Computed values

Formula; Symmetry; System; Method; Remark; Volume [A^3/atom]; expt.
Ga5N2P3; R3m; -; PET-OMat-S (machine-learned potential); -; 17; -
body-centered cubic niobium metal; -; (110)-plane biaxial strain: -1.6%; GFN1-xTB (tight binding); -; 19; unstrained Nb (Im-3m): volume 17.98 Å³/atom (diffraction)
ordered NiIrGe0.5Si0.5; P4/mmm; -; GGA-PBEsol; -; 14; -
Na4AlGa3O8; P1; -; GGA-PBEsol; -; 13; -
In3BN2P2; P3m1; pressure: 6 GPa; PET-OMAD-S (machine-learned potential); -; 16; -
Be2F3I; Cm; [010] axis strained uniaxially by +1%; PET-OMAD-S+D3(BJ) (machine-learned potential); -; 18; -
K4CdCl6 (potassium hexachlorocadmate); R-3c; -; GGA-PBEsol; -; 28; volume 27.64 Å³/atom (diffraction)
Pb3SeO6; R-3; -; SevenNet-l3i5 (machine-learned potential); -; 15; -
Hf4NbSe5Te5; P3m1; -; rev-vdW-DF2; -; 27; -
MnAlSbS; R3m; -; PET-OMat-S (machine-learned potential); not the ground state; 26; -
wurtzite zinc telluride; -; -; N12; -; 28; volume 27.59 Å³/atom (diffraction)
BaRh2Sn; P63/mmc; (10-10)-plane biaxial strain: -2%; GGA-PBEsol; -; 24; -
Au2HgSnS2Te2; Fmm2; -; GGA-PBEsol; -; 28; -
Pb3ZnTe4; P-43m; -; PET-OMat-S (machine-learned potential); -; 44; -
Fe5Pt4Ni; Pmmm; (001)-plane biaxial strain: +1.2%; MACE-MPA-0 (machine-learned potential); -; 14; -
Ba4SbI5; Immm; -; r²SCAN; -; 49; -